Compound	Space group	Case	Functional	Remark	Result	experimental value
Hf3Zr2CN4	C2/m	-	HSE06	-	near-Fermi-level density of states (DOS, window half-width ≈ 0.4 eV) 0.234 states/eV per atom	-
Zn5SSe3Te	R3m	point defect As_{S}, substituted fraction x = 1/4	r2SCAN	doubtful: the moment doesn't fit the electron count, so bands are partly filled on this k-mesh	total magnetic moment per cell 0.556 μB; maximum local spin moment 0.066 μB	-
delta-Sb2Te	-	point defect Cd_{Sb} (site 3 of 3), substituted fraction x = 1/24	r²SCAN+rVV10	-	lattice constant a 4.296 Å; lattice parameter c 17.71 Å; average nearest-neighbor distance at the 3-coordinate dopant site 2.855 Å; per-atom volume change ΔV/V0 -1.121 %	-
Ni-Cu-Al compound Ni2CuAl4	Amm2	(010) surface, thickness t = 4.1 Å	PBEsol	-	surface energy per unit area 2.08 J/m2	-
Li2SrSnSe4 (lithium strontium tin selenide)	I-42m	-	HSE06	-	lattice constant a 7.021 Å; lattice parameter c 8.320 Å; ρ_calc 4.341 g/cm^3; mean NN distance 2.631 Å; closest atom–atom distance 2.522 Å	-
Sn2Ge3Se2Te3	R3m	-	PBEsol	-	isotropic shear modulus μ (Hill approximation) 17.69 GPa; VRH Young's modulus 46.81 GPa; C11 95.73 GPa; C12 22.23 GPa; C13 29.19 GPa	-
Nb2WTiC4 (niobium tungsten titanium carbide)	R3m	-	HSE06	-	near-Fermi-level density of states (DOS, window half-width ≈ 0.2 eV) 0.289 states/eV per atom	-
TaRuRhGe (tantalum ruthenium rhodium germanide)	-	thin film exposing the (100) face, thickness of about 8 Å, with substitution of the outermost Rh by Co	HSE06	-	vacuum work function 4.58 eV	-
ZrO2	Pnma	-	PBEsol	-	mean atomic volume 14.1 Å3/atom	ZrO2 (P21/c): volume = 11.70 Å³/atom (diffraction)
HfZrN2 (hafnium zirconium nitride)	C2/m	-	PBEsol	-	near-Fermi-level density of states (DOS, window half-width ≈ 0.2 eV) 0.251 states/eV per atom; isotropic shear modulus μ (Hill approximation) 168.9 GPa; VRH Young's modulus 420.7 GPa; Hill-averaged Poisson ratio 0.245; vL (polycrystal) 6.844 km s⁻¹; vt (polycrystal) 3.976 km s⁻¹	-
Sn5Ge5Si2	Pm	point defect Al_{Ge} (next to 2 Ge and 2 Sn), substituted fraction x = 1/10	PBEsol	-	near-Fermi-level density of states (DOS, window half-width ≈ 0.4 eV) 0.161 states/eV per atom	-
Mn-Ni-Zn compound MnNi2Zn	P4/mmm	neutral point defect V_{Ni}, supercell size: 32 atoms, reference: pure elements	PET-OMat-S (machine-learned potential)	doubtful: it relaxed to a cell whose proportions differ from the given one's by over 8%	energy of formation 1.46 eV	-
TaW3Se6Te2	P3m1	point defect P_{Se} (site 6 of 6), substituted fraction x = 1/18	r²SCAN+D3(BJ)	-	lattice constant a 3.391 Å; lattice parameter c 26.38 Å; average nearest-neighbor distance at the 3-coordinate dopant site 2.418 Å; per-atom volume change ΔV/V0 -0.838 %	-
Ru-Co compound Ru2Co3	C2/m	(100) surface, thickness t = 7.2 Å	LDA	-	net spin moment 0.86 μ_B/atom	-
Sn3GeSi6	R3m	point defect Bi_{Sn} (site 2 of 3), substituted fraction x = 1/12	SG4	doubtful: it includes the strain energy of another functional's geometry	substitution energy 0.95 eV	-
GaAl3N4	Cc	O substituting for N (site 4 of 4), 1 in 16	PBEsol	-	substitution energy -0.73 eV	-